Compound	Symmetry	Case	experimental value	Theory	Remark	Result
cubic perovskite CsSnBr3	-	under biaxial strain of +1.6% in the (001) plane	-	DFT (PBEsol)	doubtful	strain energy 3.230 meV/atom
MnCoNi2	Pmmm	-1% uniaxial strain along [001]	-	DFT (PBEsol)	-	largest Co–ligand distance in the first coordination shell 2.461 Å; average lateral strain 0.240 %
γ′-TaCo3	-	-	-	WC	-	DOS within ~0.2 eV of EF 1.002 states/eV per atom; mean carrier speed at the Fermi energy 2.510 10⁵ m/s
trigonal ordered MoS1.25Se0.75	P3m1, No. 156	under biaxial strain of +2.4% in the (0001) plane	-	PBE+D3(BJ)	-	lattice parameter along the a axis 3.272 Å; c 24.44 Å; ρ_calc 5.724 g/cm^3; mean nearest-neighbour distance 2.450 Å; shortest Se–neighbor distance in the first coordination shell 2.534 Å; largest Se–ligand distance in the first coordination shell 2.535 Å
In2Ga2AlAs5	Cm	+1.5% uniaxial strain along [001], other dimensions held	-	GLLB-SC	-	theoretical energy band gap 0.58 eV
TiSSe	-	2D slab, lattice fixed to that of SnSSe	-	DFT (PBE)	-	mean nearest-neighbour distance 2.428 Å; separation of the outermost nuclei along the surface normal 2.830 Å; Ti-site bond length averaged over the 6 nearest neighbours 2.571 Å
Ta3Al	Pm-3n	-	-	DFT (r2SCAN)	-	cell volume per atom 17.4 Å3/atom
K5NaSe3	P-62m	-	-	DFT (PBE)	-	cell volume per atom 37.7 Å3/atom
Mg3ZnO4	P4/mmm	-3% uniaxial strain along [001]	-	rigid-ion Morse (force field)	-	cell volume per atom 9.3 Å3/atom
monoclinic NaCdBO3	C2/c, No. 15	lattice fixed to that of NaMgBO3	-	DFT (PBEsol)	-	theoretical energy band gap 2.96 eV
orthorhombic Y3InN4	Pmmm, No. 47	-	-	MACE-MPA-0 (machine-learned potential)	-	cell volume per atom 14.4 Å3/atom
monoclinic Hf2ZrS6	C2/m, No. 12	-	-	r²SCAN+D3(BJ)-ATM	-	cell volume per atom 22.7 Å3/atom
tetragonal SrSnN2	P4/nmm, No. 129	at 20 GPa	-	DFT (PBEsol)	doubtful	hole effective mass (harmonic mean over directions) 0.891 mₑ
cubic Ag2O	Pn-3m	-	volume 17.98 Å³/atom (diffraction)	WC	-	cell volume per atom 17.4 Å3/atom
hexagonal ScNbN2I2	P-6m2, No. 187	-	-	PBE+D3(BJ)	-	lattice parameter along the a axis 3.546 Å; c 10.68 Å; ρ_calc 5.992 g/cm^3; mean nearest-neighbour distance 2.278 Å; shortest I–neighbor distance in the first coordination shell 2.850 Å; largest I–ligand distance in the first coordination shell 2.850 Å
cubic K6NCl3	Fm-3m, No. 225	-	-	DFT (PBEsol)	-	ρ_calc 1.674 g/cm^3; mean nearest-neighbour distance 2.911 Å; lattice parameter along the a axis 11.21 Å; mean radius of the first coordination shell around the chlorine site 3.777 Å
ZrSnSe4	-	2D slab	-	DFT (PBEsol)	-	DOS within ~0.2 eV of EF 0.202 states/eV per atom
orthorhombic Ba4CoNbO8	Cmmm, No. 65	-	-	PBE+U	-	maximum site-projected spin moment 3.060 Bohr magnetons
Ta2Nb3N5	C2/m	-	-	DFT (r2SCAN)	-	DOS within ~0.2 eV of EF 0.338 states/eV per atom
LiNbO2	P63/mmc	-0.5% biaxial strain in the (0001) plane	-	MACE-MPA-0 (machine-learned potential)	-	strain energy 0.790 meV/atom; average in-plane stress (tensile positive) -2.458 GPa
tetragonal perovskite BaTiO3	-	at 5 GPa	BaTiO3 (P4mm) at ambient pressure: volume 12.85 Å³/atom (diffraction)	PET-OMat-S (machine-learned potential)	-	cell volume per atom 12.9 Å3/atom
tetragonal TaRu	P4/mmm, No. 123	-	volume 15.96 Å³/atom (diffraction)	DFT (PBE)	-	cell volume per atom 16.1 Å3/atom
trigonal PbSi5C6	P3m1, No. 156	-	-	GFN1-xTB (tight binding)	without LO-TO splitting	highest optical phonon frequency at Γ 882 cm-1
Ge3C	Cm	-	-	PET-OMAD-S (machine-learned potential)	-	cell volume per atom 16.8 Å3/atom
monoclinic ordered ThNBr0.5Cl0.5	P21/m, No. 11	under biaxial strain of +3% in the (001) plane	-	DFT (r2SCAN)	-	largest Br–ligand distance in the first coordination shell 4.218 Å; εzz (z normal to the (001) plane) -1.626 %
monoclinic CdZnV2O7	C2, No. 5	-	-	DFT (PBE)	doubtful	effective mass of electrons 2.04 mₑ
bcc Na	-	-	a = 4.3 Å (298 K), density 971 kg/m³, or 0.971 g/cm³ (293 K)	DFT (PBE)	-	lattice parameter along the a axis 4.183 Å; ρ_calc 1.043 g/cm^3; mean nearest-neighbour distance 3.622 Å
NaLiS2	P-3m1	-	-	WC	doubtful: it includes the strain energy of another functional's geometry	configurational energy (P63/mmc ordering taken as zero) 29.64 meV/atom
cubic ordered Sn0.25Si0.75C	P-43m, No. 215	-	-	DFT (PBEsol)	-	effective mass of electrons 0.59 mₑ
L12 AgAu3	Pm-3m	+1.5% biaxial strain in the (001) plane, other dimensions held	-	BLYP	-	theoretical energy band gap 0.00 eV
trigonal TiSiC2	P3m1, No. 156	-	-	hybrid DFT (HSE06)	-	theoretical energy band gap 1.68 eV
rhombohedral LaAlO3	-	under biaxial strain of +1% in the (0001) plane	-	DFT (PBEsol)	-	strain energy 2.659 meV/atom; average in-plane stress (tensile positive) 4.238 GPa